{"compound": "HfZr₂N₃", "space_group": "No. 164", "system": "C_N (next to 3 Hf and 3 Zr), on 1 of 12 sublattice sites", "method": "PBEsol", "density of states within about 0.4 eV of the Fermi level [states/eV per atom]": 0.302}
{"compound": "φ-AgIn₂(101) surface", "system": "slab thickness = 11.2 Å", "method": "PBE", "remark": "doubtful", "density of states within about 0.2 eV of the Fermi level [states/eV per atom]": 0.392}
{"compound": "NaLiSiH₆", "space_group": "No. 216", "system": "neutral V_H, cell size N_atoms = 36", "method": "TASK", "net spin moment of the cell [μB]": 1, "largest spin moment on one atom [μB]": 0.161}
{"compound": "Zr₂AlC MAX phase", "system": "neutral Al_Zr, supercell size: 32 atoms, reference: pure elements", "method": "PET-OMat-S (machine-learned potential)", "defect formation energy [eV]": 2.00}
{"compound": "WC-type MoC", "system": "Fe_Mo, dopant: Fe, 25%", "method": "PBEsol", "density of states within about 0.4 eV of the Fermi level [states/eV per atom]": 0.293}
{"compound": "cubic SrTiO₃", "space_group": "No. 221", "system": "Cd_Sr, on 1 of 8 sublattice sites", "method": "PBE", "lattice constant a [Å]": 3.930, "mean distance from the doped site to its 12 nearest neighbours [Å]": 2.774, "change in volume per atom [%]": -0.556}
{"compound": "InP", "system": "(110)-oriented slab, ~8 Å thick", "method": "PBE0@PBE", "electron affinity [eV]": 3.33}
{"compound": "tetragonal BiOI", "space_group": "No. 129", "system": "2D sheet, 3 monolayers", "method": "PBE+D3(BJ)", "mean distance to the nearest neighbour [Å]": 2.692, "height between the outermost atoms [Å]": 24.45, "mean spacing of the layers [Å]": 9.136}
{"compound": "CuPt-ordered In₀.₅Ga₀.₅P(112̄0) surface", "space_group": "No. 160", "system": "slab thickness = 6.0 Å", "method": "LDA", "ionization potential [eV]": 5.47}
{"compound": "AlN", "space_group": "Fm-3m", "system": "(001) surface, 6.1 Å film", "method": "HSE06@PBE", "calculated smallest direct gap [eV]": 4.350, "experimental value": "AlN (F-43m): smallest direct gap 5.93 eV (film, spectroscopic ellipsometry)"}
{"compound": "Pd₂InAs(100) surface", "space_group": "No. 31", "system": "slab thickness = 5.3 Å", "method": "LDA", "work function [eV]": 4.72}
{"compound": "ordered Ca₀.₂₅Sr₀.₇₅(111) surface", "space_group": "No. 221", "system": "slab thickness = 3.4 Å", "method": "PW91", "surface energy [J/m²]": 0.51}
{"compound": "GaNbS₂Se₂", "space_group": "No. 6", "system": "2D sheet, layer count 1", "method": "HSE03", "calculated band gap [eV]": 0.48}
{"compound": "ordered Na₀.₅Li₀.₅AlO₂", "space_group": "No. 12", "system": "neutral Na_Li, supercell size: 32 atoms, reference: pure elements", "method": "PBE", "remark": "doubtful: it includes the strain energy of another functional's geometry", "defect formation energy [eV]": 0.97}
{"compound": "Si3N4", "system": "(0001) film, about 7 Å thick, with Sb for the outermost N", "method": "revTPSS", "electron affinity [eV]": 3.66}
{"compound": "AuBr", "space_group": "No. 138", "system": "Zn_Au, on 1 of 16 sublattice sites", "method": "PBE+D3(BJ)", "remark": "doubtful", "net spin moment of the cell [μB]": 1.002}
{"compound": "ordered Ge₀.₅Si₀.₅O₂", "space_group": "No. 20", "method": "GLLB-SC", "calculated band gap [eV]": 7.20}
{"compound": "AuAg(010) surface", "space_group": "No. 59", "system": "slab thickness = 6.1 Å", "method": "PBEsol", "density of states within about 0.2 eV of the Fermi level [states/eV per atom]": 0.352}
{"compound": "MoSn₂", "space_group": "No. 180", "system": "neutral V_Sn, cell size N_atoms = 27", "method": "AM05", "remark": "doubtful", "net spin moment of the cell [μB]": 0.096}
{"compound": "TiCo₃Al₂", "space_group": "No. 51", "system": "neutral Co_Al (site 2 of 2), supercell size: 24 atoms, reference: pure elements", "method": "MACE-MPA-0 (machine-learned potential)", "defect formation energy [eV]": 1.70}
{"compound": "CdInAlO₄", "space_group": "No. 160", "method": "TPSS", "mean electron mass [electron masses]": 0.21}
{"compound": "ThOSe(100) surface", "space_group": "No. 129", "system": "slab thickness = 4.0 Å", "method": "LDA", "ionization potential [eV]": 6.26}
{"compound": "InAlS₃", "space_group": "No. 194", "system": "Sn_In, dopant: Sn, 25%", "method": "r2SCAN", "lattice constant a [Å]": 3.959, "lattice constant c [Å]": 15.35, "mean distance from the doped site to its 6 nearest neighbours [Å]": 2.702, "change in volume per atom [%]": 1.067}
{"compound": "HfZrGe2O8", "space_group": "I-4", "system": "Al substituting for Ge (site 2 of 2), 1 in 4", "method": "PBE", "remark": "doubtful", "substitution energy [eV]": -1.39}
{"compound": "GaAl4P5", "space_group": "Imm2", "method": "r2SCAN", "lattice constant a [Å]": 3.872, "lattice constant b [Å]": 19.35, "lattice constant c [Å]": 5.472}
{"compound": "fergusonite YNbO₄", "method": "HSE06@PBE", "calculated band gap [eV]": 5.65, "experimental value": "band gap 4.55 eV (monoclinic fergusonite, powder, UV-vis diffuse reflectance)"}
{"compound": "Nb2TiMoS8", "space_group": "Pm", "method": "PET-MAD-S 1.6 (machine-learned potential)", "energy of formation [eV per atom]": -1.06}
{"compound": "C40 TaSi₂(0001) surface", "space_group": "No. 180", "system": "slab thickness = 8.8 Å", "method": "PBE", "work function [eV]": 4.20, "experimental value": "TaSi2 (P6222): work function 4.71 eV (298 K)"}
{"compound": "ω-Zr(0001) surface", "system": "slab thickness = 8.4 Å", "method": "PBE", "mean distance to the nearest neighbour [Å]": 2.986, "distance between the film's outermost nuclei [Å]": 5.923, "shortest distance between two atoms [Å]": 2.912}
{"compound": "ordered WSe₁.₅Te₀.₅", "space_group": "No. 156", "system": "As_Te, on 1 of 4 sublattice sites", "method": "PBE+D3(BJ)", "lattice constant a [Å]": 3.321, "lattice constant c [Å]": 12.93, "mean distance from the doped site to its 3 nearest neighbours [Å]": 2.559, "change in volume per atom [%]": -1.404}
{"compound": "PbCdSeTe(112̄0) surface", "space_group": "No. 160", "system": "slab thickness = 6.5 Å", "method": "HSE06", "ionization potential [eV]": 5.41}
{"compound": "Mn₂CoZnF₈", "space_group": "No. 10", "method": "LDA+U", "volume [Å³ per atom]": 11.4}